alpha-cristobalite SiO2 (P41212, No. 92) | PET-MAD-S 1.6+D3(BJ) (machine-learned potential) | V/N: 13.7 Å3/atom [lab value: volume = 14.27 Å³/atom (296 K, diffraction)]